Calculated properties

β-ZrNiH in Cmcm, no. 63 by r²SCAN => volume 11 Å³/atom [experiment: volume = 11.76 Å³/atom (diffraction)]